Computed values

Compound & Space group & Case & Theory & Result & experiment \\
\hline
CdMgO3Zn & P3m1 & biaxially strained by -0.5% in the (0001) plane & PET-MAD-S 1.6 (machine-learned potential) & mean lattice thermal conductivity at 300 K 18.30 W/(m K); lattice thermal conductivity across the c axis at 300 K 22.77 W/(m K); lattice thermal conductivity along the c axis at 300 K 9.380 W/(m K); mean lattice thermal conductivity at 300 K with a single isotope of each element 19.62 W/(m K) & - \\
B2NP & Pmc21 & biaxially strained by +1.2% in the (001) plane & PET-OMat-S (machine-learned potential) & mean lattice thermal conductivity at 300 K 73.34 W/(m K); mean lattice thermal conductivity at 300 K with a single isotope of each element 77.47 W/(m K) & - \\
cubic GaN & - & - & PET-OMat-S (machine-learned potential) & mean lattice thermal conductivity at 300 K 195.6 W/(m K); mean lattice thermal conductivity at 300 K with a single isotope of each element 280.6 W/(m K) & GaN (P63mc): thermal conductivity = 2 W/(cm K) (approximate) \\
rhombohedral Al4C3 & - & +2.4% axial strain in the [11-20] direction & PET-OMAD-S (machine-learned potential) & mean lattice thermal conductivity at 300 K 18.07 W/(m K); lattice thermal conductivity across the c axis at 300 K 19.18 W/(m K); lattice thermal conductivity along the c axis at 300 K 15.84 W/(m K); mean lattice thermal conductivity at 300 K with a single isotope of each element 18.11 W/(m K) & - \\
HfMg2O4 & Fd-3m & under 12 GPa & PET-MAD-S 1.6 (machine-learned potential) & mean lattice thermal conductivity at 300 K 23.41 W/(m K); mean lattice thermal conductivity at 300 K with a single isotope of each element 23.94 W/(m K) & - \\
alpha-CaF2 & - & - & PBEsol & mean lattice thermal conductivity at 300 K 9.531 W/(m K); mean lattice thermal conductivity at 300 K with a single isotope of each element 9.578 W/(m K) & thermal conductivity = 9.71 W/(m K) (fluorite) \\
zinc-blende CdS & F-43m & - & r2SCAN & mean lattice thermal conductivity at 300 K 16.24 W/(m K); mean lattice thermal conductivity at 300 K with a single isotope of each element 17.14 W/(m K) & CdS (P63mc): thermal conductivity = 20 W/(m K) (283 K, handbook value) \\
BaO4Y2 & Fd-3m & biaxially strained by +0.75% in the (110) plane & PET-OMAD-S (machine-learned potential) & mean lattice thermal conductivity at 300 K 6.052 W/(m K); mean lattice thermal conductivity at 300 K with a single isotope of each element 6.063 W/(m K) & unstrained BaO4Y2 (Pnma): thermal conductivity = 3.9 W/(m K) (polycrystal, 88% dense, 298 K, laser flash with Neumann-Kopp heat capacity) \\